At the DFT-HSE06 level, monoclinic Cu2 In2 S3 Te1 (C2) shows a lattice thermal conductivity along the most conductive direction at 300 K from the Boltzmann transport equation with HSE06 of 6.52 W m-1 K-1.

At the r²SCAN+rVV10 level, the cubic As1 N1 Sr1 Th1(100) surface (F-43m) shows an ionization energy of 3.21 eV.

According to DFT-r2SCAN, tetragonal Co4 Mn2 Nb1 Ti1 (P4/mmm) has a magnetic moment of 1.38 μB per atom.

According to DFT-r2SCAN, AlSb (F-43m) has a calculated Kane energy EP of the lowest direct interband transition of 17.59 eV.

At the DFT-r2SCAN level, hexagonal N2 Na1 Re1 (P63/mmc) shows a theoretical density of 9.44 g cm⁻³, a decomposition energy ΔEd (compound minus competing phases) of -169 meV atom⁻¹ and a cohesive energy of the solid of 5.04 eV per atom.

At the DFT-HSE06 level, orthorhombic Cu3 O4 V1 (Pmn21) shows a calculated direct band gap of 2.18 eV, a theoretical density of 5.39 g cm⁻³ and a decomposition energy ΔEd (compound minus competing phases) of 61 meV atom⁻¹. Experimentally, Cu3 O4 V1 (I-42m) has an optical gap of 1.17 eV (roughly, at an unstated temperature, by diffuse reflectance, on a powder).

According to DFT-r2SCAN, triclinic As1 Ba2 K1 O12 Rb2 W2 (P-1) has a magnetic moment of 0.00 μB per atom.

According to DFT-r2SCAN, LuHO (F-43m) has a volume of 11.3 Å³/atom.